Calculated properties

Task: estimate the r²SCAN+D4 result for a neutral lithium antisite on the gold site in AuLiI4 (P21/c) (24-site supercell).
Answer: theoretical largest Eg near the Fermi energy 1.937 eV and theoretical HOMO-LUMO gap 0.598 eV

Task: estimate the HSE06@PBE result for C substituting for N (site 2 of 2) in BN (P-6m2) (12.5% C).
Answer: theoretical largest Eg near the Fermi energy 2.487 eV, theoretical HOMO-LUMO gap 1.350 eV, net spin magnetic moment per cell 1 Bohr magnetons and largest single-site spin moment (m_max) 0.180 Bohr magnetons
In experiments on undoped BN (P-6m2), the optical gap is 6.04 eV (deep-UV cryogenic micro-photoluminescence of the exciton).

Q: What does B3LYP give for a neutral Sc vacancy (site 2 of 2) in InGaSc2N4 (P3m1) (32-atom cell)?
A: The theoretical largest Eg near the Fermi energy is 1.485 eV, the theoretical HOMO-LUMO gap is 1.485 eV, the net spin magnetic moment per cell is 1 Bohr magnetons and the largest single-site spin moment (m_max) is 0.572 Bohr magnetons.

Q: What does r²SCAN+rVV10 give for a neutral oxygen-site vacancy (next to 1 Al, 1 Sc and 2 Y) in AlScY2O6 (R3) (40-site supercell)?
A: The theoretical largest Eg near the Fermi energy is 2.980 eV and the theoretical HOMO-LUMO gap is 1.791 eV.

Q: What does AM05 give for a neutral germanium-site vacancy in Li4GeO4 (Cmcm) (36-site supercell)?
A: The theoretical largest Eg near the Fermi energy is 3.505 eV and the theoretical HOMO-LUMO gap is 0.000 eV.

Task: estimate the PBE0 result for a neutral gallium-site vacancy (site 2 of 2) in ordered In0.25Ga0.25Al0.5N (Cm) (32-site supercell) (remark: doubtful).
Answer: theoretical largest Eg near the Fermi energy 1.057 eV

Q: What does PBE0 give for Si substituting for Al (site 1 of 2) in ZnAl2Se2Te2 (C2) (10% Si)?
A: The theoretical largest Eg near the Fermi energy is 1.150 eV, the theoretical HOMO-LUMO gap is 0.967 eV, the net spin magnetic moment per cell is 1 Bohr magnetons and the largest single-site spin moment (m_max) is 0.137 Bohr magnetons.

Q: What does r²SCANh give for Ce substituting for Ge (site 3 of 5) in SiGe5N8 (Pm) (20% Ce)?
A: The theoretical largest Eg near the Fermi energy is 2.533 eV and the theoretical HOMO-LUMO gap is 2.533 eV.

Q: What does HSE06@PBE give for substitutional cadmium on the zinc site in ordered ZnSe0.5Te0.5 (P-4m2) (1 out of 16)?
A: The theoretical largest Eg near the Fermi energy is 1.791 eV and the theoretical HOMO-LUMO gap is 1.791 eV.
Measurements on undoped ZnSe0.5Te0.5 (alloy, F-43m) find a band gap of 2.3 eV.

Task: estimate the PBE0@PBE result for a neutral oxygen-site vacancy (3-fold site) in monoclinic ZrO2 (P21/c) (24-site supercell).
Answer: theoretical largest Eg near the Fermi energy 3.821 eV and theoretical HOMO-LUMO gap 2.236 eV
In the lab, undoped ZrO2 (P21/c) shows a band gap of 5.3 eV.

Task: estimate the PW91 result for a neutral tungsten antisite on the selenium site in ordered W0.5Mo0.5Se0.5Te1.5 (P3m1) (24-site supercell).
Answer: theoretical largest Eg near the Fermi energy 0.267 eV and theoretical HOMO-LUMO gap 0.000 eV

Task: estimate the r2SCAN result for substitutional magnesium on the silver site in chalcopyrite InAgS2 (1 out of 8).
Answer: theoretical largest Eg near the Fermi energy 0.828 eV and theoretical HOMO-LUMO gap 0.000 eV
As measured, undoped InAgS2 (tetragonal chalcopyrite, I-42d) has a band gap of 1.87 eV.